Crystal & Symmetry & System & Functional & Bulk modulus K [GPa] & observed \\
\hline
L12 Co$_3$Ta & Pm-3m, No. 221 & - & DFT-PBEsol & 274 & - \\
PTi & Fm-3m, No. 225 & - & AM05 & 149 & - \\
F$_2$INTi$_2$ & Pmmm, No. 47 & - & SevenNet-0 (machine-learned potential) & 102 & - \\
MgZnTe2 & R3m & - & PET-MAD-S 1.6 (machine-learned potential) & 40 & - \\
Cu3As & Pm-3m & - & PET-OMAD-S (machine-learned potential) & 125 & - \\
GeSi$_6$Sn$_5$ & P3m1, No. 156 & - & DFT-PBE & 57 & - \\
MgO$_8$SiTa$_2$ & P2, No. 3 & - & DFT-PBEsol & 206 & - \\
B20 CoSi & - & - & DFT-PBEsol & 242 & bulk modulus 207 GPa \\
O$_4$SiSn & Cmmm, No. 65 & - & rigid-ion Morse (force field) & 259 & - \\
CN$_4$Ti$_3$V$_2$ & R-3m, No. 166 & - & GFN1-xTB (tight binding) & 232 & - \\
AsCaHgI & Pmm2, No. 25 & - & DFT-PBEsol & 19 & - \\
Rh & Fm-3m, No. 225 & - & DFT-PBE & 261 & bulk modulus 267 GPa (polycrystal, 298 K) \\
LiAlS2 & R-3m & - & PET-OMat-S (machine-learned potential) & 65 & - \\
NTa & Fm-3m, No. 225 & on the lattice of ZrN & PET-OMat-S (machine-learned potential) & 214 & NTa (P-6m2): bulk modulus 369 GPa (powder, synchrotron XRD in a diamond anvil cell to 41 GPa) \\
Cd2SeTe & R3m & - & DFT (r2SCAN) & 46 & - \\
CoCu$_3$ & I4/mmm, No. 139 & - & PET-OMat-S (machine-learned potential) & 151 & - \\
Hg8S7Se & P3m1 & - & Stillinger-Weber (force field) & 66 & - \\
Ba$_2$O$_6$SnZr & P4/mmm, No. 123 & - & MACE-MPA-0+D3(BJ) (machine-learned potential) & 144 & - \\
rhombohedral In2GaAlS6 & R3 & - & MACE-MPA-0 (machine-learned potential) & 80 & - \\
WC-type NNb & P-6m2, No. 187 & - & DFT-PBEsol & 339 & NNb (hexagonal epsilon-NNb, P63/mmc): bulk modulus 360 GPa (powder, synchrotron XRD in diamond-anvil cell) \\
Ga$_3$In$_3$LuMg & P-4m2, No. 115 & - & PET-OMat-S (machine-learned potential) & 53 & - \\
Al$_5$InP$_6$ & P3m1, No. 156 & - & DFT-PBEsol & 83 & - \\
Hf$_2$N$_5$NbZr$_2$ & R-3m, No. 166 & - & PET-OMat-S (machine-learned potential) & 248 & - \\
GeIr$_4$Si$_3$ & R3, No. 146 & - & SevenNet-0 (machine-learned potential) & 224 & - \\
Hg$_6$SSe$_5$ & P3m1, No. 156 & - & PET-MAD-S 1.6 (machine-learned potential) & 48 & - \\
PdAgCuIn & P3m1 & - & PET-OMAD-S (machine-learned potential) & 115 & - \\
CuO$_2$Zn & P3m1, No. 156 & - & SevenNet-0 (machine-learned potential) & 125 & - \\
N$_2$NbTi & P4/mmm, No. 123 & - & rev-vdW-DF2 & 298 & - \\
B20 MnSi & - & - & DFT-PBE & 207 & bulk modulus 167 GPa (X-ray diffraction in a diamond anvil cell) \\
AgZn & P-6m2, No. 187 & - & DFT (LDA) & 122 & - \\
In2TeSe & R3m & - & PET-OMat-S+D3(BJ) (machine-learned potential) & 25 & - \\
H$_4$NbTi & R-3m, No. 166 & - & PET-OMat-S (machine-learned potential) & 157 & - \\